DFT results

Formula; Symmetry; Case; Theory; Remark; Result; measured
NaGaSSe; R3m; -; optB88-vdW; -; "density of states N(E) averaged over approximately EF ± 0.2 eV 1.176 states/eV per atom; avg. Fermi velocity vF 2.237 10⁵ m/s"; -
VSiCSn; R3m; -; rev-vdW-DF2; -; "density of states N(E) averaged over approximately EF ± 0.2 eV 0.715 states/eV per atom; avg. Fermi velocity vF 2.279 10⁵ m/s; spin polarization ratio near the Fermi energy 39.17 %; largest local spin magnetic moment μ_spin 1.111 μ_B"; -
ordered Hf0.5Zr0.5Br1.5Cl1.5; P31m; at 1 GPa; LDA; doubtful: the average over energy may be far from the value at the Fermi level itself, and can even change the other way; density of states N(E) averaged over approximately EF ± 0.2 eV 0.346 states/eV per atom; -
TaWSSe3; P3m1; -; r2SCAN; -; density of states N(E) averaged over approximately EF ± 0.2 eV 0.412 states/eV per atom; -
NbMoN2; P6_3/mmc; +2.4% uniaxial strain along [0001], other dimensions held; PBE; -; "density of states N(E) averaged over approximately EF ± 0.2 eV 0.353 states/eV per atom; strain energy per atom 12.41 meV atom⁻¹; uniaxial stress (tension positive) 15.76 GPa"; -
W4MoN5; P-6m2; +0.5% uniaxial strain along [0001]; PBEsol; -; "density of states N(E) averaged over approximately EF ± 0.2 eV 0.516 states/eV per atom; strain energy per atom 0.317 meV atom⁻¹; uniaxial stress (tension positive) 2.687 GPa"; -
HfNb2TaC4; R3m; -; r2SCAN; -; density of states N(E) averaged over approximately EF ± 0.2 eV 0.287 states/eV per atom; -
Ag5CuSn2; Pm; -1% uniaxial strain along [001]; PBEsol; -; density of states N(E) averaged over approximately EF ± 0.2 eV 0.263 states/eV per atom; -
ordered Sn2.5Ge0.5C2; R3m; -; AM05; -; density of states N(E) averaged over approximately EF ± 0.2 eV 0.316 states/eV per atom; -
SnPbGe2; P-4m2; -1.5% biaxial strain in the (110) plane, other dimensions held; optB86b-vdW; doubtful; density of states N(E) averaged over approximately EF ± 0.2 eV 0.118 states/eV per atom; -
γ′-Ni3Al; Pm-3m; +2.4% uniaxial strain along [001]; PBE; -; "density of states N(E) averaged over approximately EF ± 0.2 eV 0.883 states/eV per atom; avg. Fermi velocity vF 2.404 10⁵ m/s; spin polarization ratio near the Fermi energy -41.91 %; largest local spin magnetic moment μ_spin 0.267 μ_B"; unstrained Ni3Al (cubic Cu3Au type (L1_2), Pm-3m): ordered moment = 0.075 μB (for Ni, magnetisation)
Pd4InGe; P-6m2; -; PBEsol; -; density of states N(E) averaged over approximately EF ± 0.2 eV 0.458 states/eV per atom; -
Na6ZnSb2; C2/m; -; PBE; -; density of states N(E) averaged over approximately EF ± 0.2 eV 0.273 states/eV per atom; -
ordered NbAs0.25P0.75; C2; -1.2% uniaxial strain along [010]; PBE; doubtful; density of states N(E) averaged over approximately EF ± 0.2 eV 0.120 states/eV per atom; -
TaMoSe3Te; P3m1; -0.5% uniaxial strain along [1-100]; r2SCAN+rVV10; -; density of states N(E) averaged over approximately EF ± 0.2 eV 0.523 states/eV per atom; -
WGeSi; Fdd2; -; BLYP; -; density of states N(E) averaged over approximately EF ± 0.2 eV 0.419 states/eV per atom; -